Computed values

| compound | symmetry | system | functional | remark | result | measured |
|---|---|---|---|---|---|---|
| CdGaAsS | R3m, no. 160 | - | r2SCAN meta-GGA | - | mh* (harmonic average over directions) 0.148 m_0; Voigt–Reuss–Hill shear modulus 31.02 GPa; polycrystalline Young's modulus (Hill) 80.51 GPa; elastic tensor component C11 112.0 GPa; elastic tensor component C12 42.15 GPa | - |
| YScAs2O8 | I-4m2 | - | mBJ | - | mh* (harmonic average over directions) 3.422 m_0 | - |
| SrSbAs2 | C2/m | - | HSE06 hybrid DFT | doubtful: it includes the strain energy of another functional's geometry | formation enthalpy -0.6 eV/atom | - |
| Al₅As₃Sb₂ | Imm2, no. 44 | - | SCAN | - | CBM effective mass 0.33 m_0 | - |
| W2SO5 | P4mm | +0.5% biaxial strain in the (110) plane | HSE06 hybrid DFT | - | calculated smallest direct gap 1.835 eV; total energy per atom referenced to zero strain 0.523 meV per atom; mean biaxial stress (tension positive) 0.867 GPa | - |
| VTi₃ | Fm-3m, no. 225 | - | DFT-LDA | - | volume per atom 15 Å³ per atom | - |
| WC-type ZrS | P-6m2 | -1% biaxial strain in the (10-10) plane | DFT (PBEsol) | - | calculated bandgap 0.0 eV | unstrained ZrS (NaCl type, Fm-3m): band gap = 0 eV (a metal, no gap) |
| C6Br4O6Ru2 | C2/m | at 0.5 GPa | rVV10 | - | volume per atom 19 Å³ per atom | - |
| alpha-Ca | - | -1.5% uniaxial strain parallel to [111] | r2SCAN meta-GGA | - | basal-plane ρe-ph at 300 K 6.372 μΩ cm; e-ph resistivity at 300 K (I ∥ c) 5.997 μΩ cm; electron-phonon mass enhancement parameter λ 0.129; electron mean free path λ (300 K) 22.11 nm | unstrained Ca (Fm-3m): resistivity = 3.45 μΩ cm (given as electrical conductivity), resistivity = 3.36 μΩ cm (polycrystal, 293 K, handbook value) |
| Sc3PtGa2Al3 | P-62m | - | PET-OMat-S (machine-learned potential) | - | Voigt–Reuss–Hill shear modulus 69.26 GPa; polycrystalline Young's modulus (Hill) 167.9 GPa; elastic tensor component C11 175.9 GPa; elastic tensor component C12 47.17 GPa; elastic tensor component C13 65.40 GPa; elastic tensor component C33 168.6 GPa | - |
| TiCo₃B | Pm-3m, no. 221 | - | r2SCAN meta-GGA | - | volume per atom 11 Å³ per atom | - |
| Hf2Ti3VIn2C2 | Fmmm | - | SevenNet-0 (machine-learned potential) | - | bulk modulus B 154 GPa | - |
| Nb₅Ir | Cmmm, no. 65 | - | HSE06 hybrid DFT | - | D(E) averaged from about 0.2 eV below to about 0.2 eV above EF 0.433 states/eV per atom | - |
| KLaHf₂O₆ | P4/mmm, no. 123 | - | HSE06 hybrid DFT | - | formation enthalpy -3.5 eV/atom | - |
| Ba₂MgIn₃ | Cm, no. 8 | +1.5% isotropic strain within the (001) plane | r2SCAN meta-GGA | without LO-TO splitting | maximum zone-center phonon frequency (no LO-TO splitting) 206 1/cm | - |
| chalcopyrite GaAlN₂ | - | +2.4% isotropic strain within the (100) plane | LDA (VWN) | - | calculated bandgap 2.7 eV | - |